Within optB88-vdW, scheelite-type LiGdF$_{4}$ is found to have a magnetic moment per atom of 1.17 μB/atom.

Ca2MgSi2O7 (P-421m) was studied in BLYP, where its bulk modulus B$_{0}$ equals 81 GPa. Measurements on Ca2MgSi2O7 (P-421m) find a bulk modulus of 93.5 GPa (powder, synchrotron X-ray diffraction).

CaIrO3 (Cmcm) was studied in rVV10, where its average volume per atom equals 11.7 A^3/atom. Experiment gives CaIrO3 (Cmcm) a volume of 11.29 Å³/atom (2 K, diffraction).

marcasite-type RuSb2 (Pnnm) was studied in revPBE, where its length of lattice vector a equals 6.047 Å, its cell length b equals 6.777 Å and its lattice parameter c equals 3.242 Å. As measured, it has a = 5.951, b = 6.674, c = 3.179 Å (diffraction, on the paper's own axes).

Within PBE+D3, AuGa2 (Fm-3m) is found to have an average volume per atom of 19.1 A^3/atom. Measurements on it find a volume of 18.57 Å³/atom (diffraction).

CaTi2O4-type MgCr$_{2}$O$_{4}$ was studied in BEEF-vdW, where its bulk modulus B$_{0}$ equals 176 GPa. Measurements on it find a bulk modulus of 185.4 GPa (with its pressure derivative fixed at 4, by x-ray diffraction under pressure).

YCd$_{4}$O(BO$_{3}$)$_{3}$ (No. 8) was studied in r2SCAN+D4, where its E$_{f}$ equals -2.28 eV/atom.

Within r2SCAN+D3, NaMnF$_{3}$ (No. 62) is found to have a spin contribution to the Mn magnetic moment of 4.21 μ_B.

rock-salt HfN (Fm-3m) was studied in vdW-DF-cx, where its longitudinal wave velocity v$_{l}$ equals 6.05 km s⁻¹, its transverse sound velocity v$_{t}$ equals 3.43 km s⁻¹ and its Debye characteristic temperature equals 495 K. When it is measured, the Debye temperature is 421 K (B1, calorimetric, computed per mole of metal atoms, not per mole of all atoms, low-temperature specific heat).

Within r2SCAN0, K$_{2}$Mo$_{3}$O$_{10}$ (No. 15) (remark: of the electrons alone, at long wavelengths) is found to have a refraction index of 1.71 and an optical birefringence of 0.0692.

ReCl$_{3}$ (No. 166) was studied in DFT-HSE06 (remark: it relaxed far from the starting structure), where its length of lattice vector a equals 10.244 Å and its lattice parameter c equals 24.823 Å. In the lab, it shows a = 10.33, c = 20.36 Å (diffraction).

Within DFT-HSE06, rocksalt CoO (remark: of the electrons alone, at long wavelengths) is found to have a refraction index of 2.22 and an optical birefringence of 0.000. When it is measured, the refractive index is 2.33 (B1, at 589 nm).

Within HISS, Cs$_{3}$Bi$_{2}$I$_{6}$Cl$_{3}$ (No. 164) (geometry: r2SCAN-rVV10) is found to have a calculated bandgap energy of 2.87 eV. In the lab, it shows a band gap of 2.07 eV.

K$_{3}$SmGa$_{3}$B$_{12}$S$_{12}$I (No. 182) was studied in r2SCAN+rVV10, corrected for spin-orbit coupling, where its E$_{f}$ equals -0.92 eV/atom.

Within PBE+D3, matlockite-type SrClF (P4/nmm) is found to have a length of lattice vector a of 4.120 Å and a lattice parameter c of 6.977 Å. Experiment gives it a = 4.126, c = 6.958 Å.

BaSn$_{2}$S$_{5}$ (No. 56) was studied in LAK, where its E$_{f}$ equals -0.99 eV/atom.

YB6 (Pm-3m) was studied in r2SCAN+rVV10, where its average volume per atom equals 9.7 A^3/atom.

Within MS2, PbO-type FeTe is found to have an average volume per atom of 22.5 A^3/atom. Experimentally, FeTe (P63/mmc) has a volume of 17.67 Å³/atom (diffraction).

CsCl-type TlBr was studied in r2SCAN+rVV10, where its bulk modulus B$_{0}$ equals 28 GPa. In the lab, it shows a bulk modulus of 22.46 GPa.

Within B3LYP, K$_{2}$AgIn$_{3}$Se$_{6}$ (No. 15) is found to have a length of lattice vector a of 12.093 Å, a cell length b of 12.042 Å, a lattice parameter c of 21.827 Å and a β angle of 98.35 deg.

Within DFT-PBE, perovskite TbMnO$_{3}$ (remark: without LO-TO splitting) is found to have a top zone-centre optical mode of 619 1/cm. Experimentally, it has a highest zone-centre phonon of 612.2 cm⁻¹ (powder, polarized micro-Raman at room temperature).

WOF$_{4}$ (No. 2) was studied in RPBE (remark: it relaxed far from the starting structure), where its length of lattice vector a equals 6.095 Å, its cell length b equals 9.739 Å, its lattice parameter c equals 9.778 Å, its α equals 110.04 deg, its β angle equals 89.33 deg and its unit-cell parameter γ equals 89.69 deg.

AuCu3-type LuPt$_{3}$ was studied in revPBE+D3, where its magnetic moment per atom equals 0.00 μB/atom.

Within rev-vdW-DF2, CaMgSiO$_{4}$ olivine is found to have an E$_{f}$ of -3.12 eV/atom. Experimentally, it has a formation enthalpy of -540.6 kcal/mol (monticellite, 298 K).

corundum-type V2O3 (R-3c) was studied in rVV10, where its spin contribution to the V magnetic moment equals 1.16 μ_B. Experimentally, it has an ordered moment of 1.2 μB (for V).

Within G₀W₀@r2SCAN, Li$_{2}$SO$_{4}$·H$_{2}$O (No. 4) (with r2SCAN cell and atomic positions) is found to have a calculated min. direct gap of 9.80 eV.

zinc-blende ZnSe (F-43m) was studied in r2SCAN+D4, where its frequency of the highest optical mode at Γ with LO–TO splitting equals 252 1/cm and its Γ-point LO phonon wavenumber equals 252 1/cm. Experiment gives it a zone-centre LO phonon of 252 cm⁻¹.

Within vdW-DF3-opt2, Na2ZnGe2S6 (Cc) is found to have an E$_{f}$ of -0.74 eV/atom.

rocksalt BaS (No. 225) (geometry: r2SCAN-rVV10) was studied in an optimally tuned hybrid with spin-orbit coupling, where its calculated bandgap energy equals 3.88 eV. Experiment gives it a band gap of 4.0 eV.

cubic perovskite RbCoF$_{3}$ was studied in PBE+U (remark: without LO-TO splitting), where its top zone-centre optical mode equals 336 1/cm. In experiments on it, the highest zone-centre phonon is 372.6 cm⁻¹ (infrared reflectivity fit).

cadmium thiogallate (CdGa$_{2}$S$_{4}$) was studied in LAK, where its E$_{f}$ equals -0.93 eV/atom.

Sr$_{2}$InNbO$_{6}$ (No. 14) was studied in PBE0, where its E$_{f}$ equals -2.72 eV/atom.